tetradymite Bi2Te2S (-3% axial strain in the [11-20] direction) was studied in DD-r2SCANH+SOC, where its theoretical lowest direct band-gap energy E_dir equals 0.197 eV. Measurements on unstrained Bi2Te2S (R-3m) find a band gap of 0.22 eV (polycrystal, from the Seebeck coefficient against temperature).
Within GAM, SrNiRuGe2 in I-4m2 is found to have a density of states within about 0.2 eV of the Fermi energy of 0.486 states/eV per atom.
Within hybrid DFT (HSE06), AlScIn2N4 in I4/mmm (at 8 GPa) is found to have a wavenumber of the lowest-lying optical phonon at the Brillouin zone centre (negative if imaginary) of -147.0 1/cm.
Within DFT (r2SCAN), BaSr2CaZn in P4/mmm is found to have a ΔEf of 0.0 eV per atom.
Within PET-OMAD-S+D3(BJ) (machine-learned potential), stannite Cu2CdSiTe4 in I-42m is found to have a cell volume per atom of 26 Å^3/atom.
Within DFT (r2SCAN), GaAu2Sb in R-3m is found to have a cell volume per atom of 21 Å^3/atom.
Within r2SCAN+rVV10, ScZrNi4Al2 in P-6m2 is found to have a density of states within about 0.2 eV of the Fermi energy of 0.717 states/eV per atom.
Within SevenNet-l3i5 (machine-learned potential), LaYS2 in R-3m is found to have a cell volume per atom of 23 Å^3/atom.
Within OFR2, HfCu4Au in F-43m is found to have a ΔEf of -0.3 eV per atom.
Within DFT (r2SCAN), beta-YDS in C2/m ((100)-plane biaxial strain: -0.75%) is found to have a length of lattice vector a of 6.917 angstrom, a lattice constant b of 8.924 angstrom, a lattice constant c of 4.697 angstrom, a theoretical density of 4.042 g cm⁻³, an average nearest-neighbour interatomic distance of 1.737 angstrom and a shortest bond length from O to its first coordination sphere of 1.618 angstrom. Experimentally, Y2Si2O7 (C2/m) has a = 6.9, b = 8.98, c = 4.72 Å (on the paper's own axes). Experimentally, unstrained Y2Si2O7 (β, C2/m) has a density of 4.02 g/cm³ (theoretical (X-ray) density).
Within DFT (PBEsol), CuGeAsSe in R3m (remark: without LO-TO splitting) is found to have a highest phonon wavenumber at q = 0 (without LO–TO splitting) of 279 1/cm.
Within GFN1-xTB (tight binding), Ga4NP2As in Pm (remark: without LO-TO splitting) is found to have a highest phonon wavenumber at q = 0 (without LO–TO splitting) of 375 1/cm.
Zn4SSeTe2 in Cm (+3% axial strain in the [010] direction) was studied in DFT (PBEsol), where its wavenumber of the lowest-lying optical phonon at the Brillouin zone centre (negative if imaginary) equals 47.72 1/cm.
Within DFT (PBEsol), Sc3RuCu2 in P4/mmm is found to have a bulk modulus B0 of 112 GPa.
MgAg2SnS4 in P-42m was studied in DFT-LDA (remark: doubtful), where its electron effective mass equals 0.11 m0.
TaNbWMo3 in Pm was studied in SG4, where its ΔEf equals -0.1 eV per atom.